DFT results

TaW2MoSe8 in No. 156, bismuth-for-tungsten substitution (BiW) (site 2 of 2), 12.5% Bi by DFT-LDA -> DOS within ~0.4 eV of E_F 0.319 states/eV per atom
MnFePtNi in No. 160 by DFT (PBEsol) (remark: not the ground state) -> magnetic moment per atom 1.73 μB per atom
SnSi4C5 in Cm by DFT-LDA -> length of lattice vector a 10.48 Å, cell length b 3.153 Å, unit cell dimension c 7.747 Å
GeSb2SeTe3, sheet by DFT-LDA (remark: doubtful) -> valence band maximum below the vacuum level 5.17 eV
CdZnTe2(11-20) surface in No. 160, 4.4 Å film by DFT-LDA -> valence band maximum below the vacuum level 5.54 eV
GeBiSbTe4, neutral vacant tellurium site (VTe) (next to 3 Bi and 3 Ge) in a sheet, 28-atom cell, from the pure elements by DFT (PBEsol) (remark: doubtful: it includes the strain energy of another functional's geometry) -> defect formation enthalpy ΔH_f 2.07 eV
Mo2Si3C5 in No. 160 by DFT (PBE) -> length of lattice vector a 3.117 Å, unit cell dimension c 40.76 Å
TaVC2(11-20) surface in No. 166, 6.2 Å film by DFT (PBE) -> workfunction 4.23 eV
Ti4Fe3Co in Im-3m by r2SCAN meta-GGA (remark: doubtful) -> magnetic moment per atom 0.14 μB per atom
NbSnS3Se in Cm, sheet, 2 layers by optB88-vdW -> DOS within ~0.2 eV of E_F 0.194 states/eV per atom
CoAg(11-20) surface in No. 187, 8.0 Å film by DFT (PBEsol) -> surface energy per unit area 1.20 J/m²
In2Te5 in No. 36, freestanding sheet, 2 layers by PET-OMat-S+D3(BJ) (machine-learned potential) -> cleavage energy 0.37 J/m²
HfSTe in No. 156 by PBE+D3(BJ) -> length of lattice vector a 3.742 Å, unit cell dimension c 18.69 Å, ρ 7.436 g/cc, mean NN distance 2.650 Å, avg. interlayer spacing 6.229 Å
cubic ZrO2 in Fm-3m by SevenNet-l3i5 (machine-learned potential) -> cell volume per atom 11.4 Å³/atom; vs expt.: volume 11.34 Å³/atom (diffraction)
CaZrCo4Si4(010) surface in No. 12, 5.7 Å film by PW91 -> workfunction 3.92 eV
PdNi(10-10) surface in No. 166, 6.1 Å film by PW91 -> magnetic moment per atom 0.54 μB per atom
Ti3CN2(100) surface in No. 12, 4.5 Å film by DFT-LDA -> workfunction 4.08 eV
Ta4VC5 in No. 166 by DFT (PBEsol) -> DOS within ~0.4 eV of E_F 0.384 states/eV per atom
Cd2HgZn2Te5 in No. 8 by r2SCAN meta-GGA -> heat of formation -0.48 eV/atom
CoNi4Cu in Cm by DFT (PBE) -> average distance d_avg from Co to the 12 nearest atoms 2.496 Å, average distance d_avg from Ni to the 12 nearest atoms 2.501 Å
B2 SmCd by DFT (PBEsol) -> theoretical bandgap energy 0.00 eV
CuPt-ordered InAlP2 in R3m, (11-20) surface, 4.0 Å film by PBE+D3(BJ) -> conduction band minimum below the vacuum level 3.55 eV
MoCrAl(110) surface in No. 107, 6.5 Å film by MACE-MPA-0 (machine-learned potential) -> surface energy per unit area 2.07 J/m²
Sn3GeO8 in No. 71 by vdW-DF-cx (remark: doubtful: it includes the strain energy of another functional's geometry) -> mixing energy relative to SnO2 and GeO2 in the P42/mnm structure 27.27 meV/atom